{"formula": "LaGaSi", "sg": "#109", "xc": "r²SCAN", "remark": "without LO-TO splitting", "top zone-centre optical mode [cm-1]": 350}
{"formula": "CaCd2Zn2Se5", "sg": "#160", "xc": "r²SCAN", "remark": "without LO-TO splitting", "top zone-centre optical mode [cm-1]": 269}
{"formula": "Al2Sn4O11", "sg": "#2", "xc": "rVV10", "remark": "without LO-TO splitting", "top zone-centre optical mode [cm-1]": 974}
{"formula": "Hg2Zn3S2Te3", "sg": "#160", "xc": "PBEsol", "remark": "without LO-TO splitting", "top zone-centre optical mode [cm-1]": 308}
{"formula": "SnPtS2Se2", "sg": "#164", "case": "(0001) biaxial strain, ε = +1%", "xc": "rev-vdW-DF2", "remark": "doubtful: it relaxed to a cell whose proportions differ from the given one's by over 8%; without LO-TO splitting", "top zone-centre optical mode [cm-1]": 302}
{"formula": "Pb3SSe2", "sg": "#15", "xc": "PET-OMAD-S (machine-learned potential)", "remark": "without LO-TO splitting", "top zone-centre optical mode [cm-1]": 175}
{"formula": "Ca2CdIBr5", "sg": "#8", "xc": "HSE06+D3(BJ)", "remark": "without LO-TO splitting", "top zone-centre optical mode [cm-1]": 242}
{"formula": "zincblende mercury(II) selenide", "sg": "#216", "case": "(110) biaxial strain, ε = -1%", "measured": "unstrained HgSe (F-43m): highest zone-centre phonon = 133 cm⁻¹ (90 K, Raman scattering)", "xc": "PBEsol", "remark": "without LO-TO splitting", "top zone-centre optical mode [cm-1]": 128}
{"formula": "MgCd4S2Te3", "sg": "#160", "xc": "PBEsol", "remark": "without LO-TO splitting", "top zone-centre optical mode [cm-1]": 359}
{"formula": "Ca4N2ClI", "sg": "#187", "xc": "PBEsol", "remark": "without LO-TO splitting", "top zone-centre optical mode [cm-1]": 485}
{"formula": "ScHfO", "sg": "#129", "xc": "PBEsol", "remark": "without LO-TO splitting", "top zone-centre optical mode [cm-1]": 438}
{"formula": "La3YB4S12", "sg": "#6", "xc": "PBEsol", "remark": "without LO-TO splitting", "top zone-centre optical mode [cm-1]": 956}
{"formula": "cinnabar-type CdTe", "sg": "P3121", "case": "+1% uniaxial strain along [1-100], other dimensions held", "measured": "unstrained CdTe (F-43m): highest zone-centre phonon = 141 cm⁻¹ (Raman scattering)", "xc": "Stillinger-Weber (force field)", "remark": "without LO-TO splitting", "top zone-centre optical mode [cm-1]": 142}
{"formula": "Ba2PtAu", "sg": "Amm2", "case": "at 1.5 GPa", "xc": "PBEsol", "remark": "without LO-TO splitting", "top zone-centre optical mode [cm-1]": 114}
{"formula": "NbAl4", "sg": "#166", "xc": "MACE-MPA-0 (machine-learned potential)", "remark": "without LO-TO splitting", "top zone-centre optical mode [cm-1]": 306}
{"formula": "K2CuIrH6", "sg": "#164", "case": "(0001) biaxial strain, ε = -0.5%", "xc": "MACE-MPA-0+D3(BJ) (machine-learned potential)", "remark": "without LO-TO splitting", "top zone-centre optical mode [cm-1]": 1904}